GGA-PBEsol predicts that KF (Fm-3m) has an E_f of -2.75 eV atom⁻¹. In the lab, it shows a formation enthalpy of -562.6 kJ/mol (298 K).

r²SCAN predicts that the (010) surface of TaNbO5 (P21/m) (9.6 Å film) has an ionization energy of 6.47 eV.

r²SCAN gives the (100) face of tetragonal LaTaO4 (lanthanum orthotantalate) (I-4m2) (t_film = 10.0 Å) a surface energy of 0.65 J m⁻².

rVV10 gives a 2D sheet of monoclinic Bi4S3Se3 (Pm) (1-layer) a computed direct gap Eg,dir of 1.119 eV.

GGA-PBEsol gives rock-salt TiC (Fm-3m) a K0 of 269 GPa. Experimentally, it has a bulk modulus of 240 GPa.

PET-OMAD-S (machine-learned potential) predicts that Sc2AlGa3 (R-3m) has a shear modulus (VRH average) of 57.45 GPa, an isotropic Young's modulus in the Voigt–Reuss–Hill (VRH) scheme of 140.2 GPa, a largest normal-mode wavenumber at the simulation cell's Brillouin-zone center of 380.7 cm-1, an enthalpy of mixing ΔH_mix from the Fd-3m end members ScAl2 and ScGa2 of -15.81 meV per atom, an isotropic Poisson ratio (VRH) of 0.221 and a polycrystalline longitudinal elastic wave velocity vl of 5.504 km s⁻¹.

MS2 gives LiZn (Pm-3m) a computed band gap of 0.00 eV.

r2SCANh predicts that orthorhombic CdMgO6Zn4 (Pmm2) has a computed maximum gap around the Fermi energy of 1.991 eV and a computed ε(lowest unoccupied) − ε(highest occupied) of 1.991 eV.

GGA-PBEsol predicts that a (100)-oriented orthorhombic zinc germanium dinitride surface (t_film = 8.2 Å) has a conduction band minimum below the vacuum level of 4.40 eV.

LDA predicts that α-CsCl (Pm-3m) has a cell volume per atom of 31.1 A^3/atom. Experiment gives it a volume of 35.04 Å³/atom (diffraction).

MACE-MPA-0 (machine-learned potential) predicts that Rh2O3(II)-type diindium trioxide has an E_f of -1.70 eV atom⁻¹. When In2O3 (bixbyite, Ia-3) is measured, the formation enthalpy is -926 kJ/mol.

GGA-PBEsol predicts that a (0001)-oriented rhombohedral lanthanum oxide fluoride surface (R-3m) (t_film = 6.7 Å) has a surface energy of 0.88 J m⁻².

r²SCAN predicts that the (001) face of tetragonal ThGeO4 (thorium orthogermanate) (I41/a) (t_film = 11.5 Å) has an ionization energy of 7.03 eV.

GGA-PBEsol gives a neutral zinc-on-cadmium antisite (Zn_Cd) in tetragonal CdO2Zn (P-4m2) (-2.4% biaxial epitaxial strain on (001) (ordered-phase indexing), 32-atom simulation cell, elemental phases as reference) a formation enthalpy of -0.89 eV.

HSE06@PBE gives a (11-20)-oriented trigonal AlGaP2 surface (P3m1) (t_film = 5.7 Å) an ionization energy of 6.18 eV.

MACE-MPA-0 (machine-learned potential) gives a neutral boron vacancy (V_B) (site 1 of 2) in hexagonal B4CrFe (P-6m2) (24-site supercell, all Δμ = 0 relative to the elemental phases) a formation enthalpy of 2.04 eV.